Ag2SrGeSe4 [I222] / PBE / mean atomic volume: 27 Å³ per atom
(NH2S2Cl)2(S2Cl2)(Cl2)2 [C2] / r2SCAN+rVV10 / mean atomic volume: 22 Å³ per atom
Mn2VO4 [C2/m] / r²SCAN / mean atomic volume: 11 Å³ per atom
Au3Mo3Se7I7 [R3] / r²SCAN / mean atomic volume: 41 Å³ per atom
Zr3P [I-4] / r²SCAN / mean atomic volume: 20 Å³ per atom
Ag2ZnGaS4 [I-4] / r²SCAN / mean atomic volume: 21 Å³ per atom
CsPdF3 [Pm-3m] / HSE06 / mean atomic volume: 17 Å³ per atom
MnTiO4 [I41md] / PBE+U / mean atomic volume: 10 Å³ per atom
KLi4Br5 [P21] / r2SCAN+rVV10 / mean atomic volume: 28 Å³ per atom
K2TiAs2 [Ibam] / PBE / mean atomic volume: 32 Å³ per atom
SnF4 [I4122] / PBE / mean atomic volume: 27 Å³ per atom [experiment: SnF4 (I4/mmm): volume = 13.01 Å³/atom (diffraction)]
YAuIn [P-62m], treated as non-magnetic / r²SCAN / mean atomic volume: 23 Å³ per atom [experiment: YAuIn (P-62m): volume = 22.24 Å³/atom (diffraction)]
Ti6BiSb [Pm-3] / PBE / mean atomic volume: 18 Å³ per atom
Rb2Ag4S3 [C2/m] / r²SCAN / mean atomic volume: 24 Å³ per atom
RaBiO2Br [C2/m] / vdW-DF3-opt2 / mean atomic volume: 24 Å³ per atom
K2Zn2Te3 [Amm2] / r²SCAN / mean atomic volume: 39 Å³ per atom
CaH(NH2) [P212121] / r²SCAN / mean atomic volume: 11 Å³ per atom
Hf2Ni2Sn [Pmn21] / r²SCAN / mean atomic volume: 18 Å³ per atom
Cs2SiN2 [C2/m] / r2SCAN+rVV10 / mean atomic volume: 23 Å³ per atom
LiMnAuAl [F-43m] / r²SCAN / mean atomic volume: 15 Å³ per atom
KNiF2 [P4/mmm] / r2SCAN+U / mean atomic volume: 15 Å³ per atom
TiAg [P4/mmm] / r²SCAN / mean atomic volume: 17 Å³ per atom
La4Y2O9 [C2/m] / PBE / mean atomic volume: 16 Å³ per atom
TlCrS2 [R-3m] / r²SCAN / mean atomic volume: 21 Å³ per atom [experiment: TlCrS2 (R3m): volume = 19.80 Å³/atom (diffraction)]
Ti2Au3Sn3 [Imm2] / r²SCAN / mean atomic volume: 23 Å³ per atom
Ba2Sr48Zn21 [P2/m] / r²SCAN / mean atomic volume: 42 Å³ per atom
KNa2Zn3Sb3 [Cm] / HSEsol / mean atomic volume: 28 Å³ per atom
PbAlF7 [Cmme] / r2SCAN+rVV10 / mean atomic volume: 12 Å³ per atom
AcAlI [P-3m1] / rev-vdW-DF2 / mean atomic volume: 36 Å³ per atom
MoCl2 [C2/m] / r2SCAN+D4 / mean atomic volume: 23 Å³ per atom [experiment: MoCl2 (Cmce): volume = 24.79 Å³/atom (diffraction)]
UNb3B6 [Amm2] / PBE / mean atomic volume: 12 Å³ per atom
Rb2NaAlSb2 [Ibam] / PBE / mean atomic volume: 36 Å³ per atom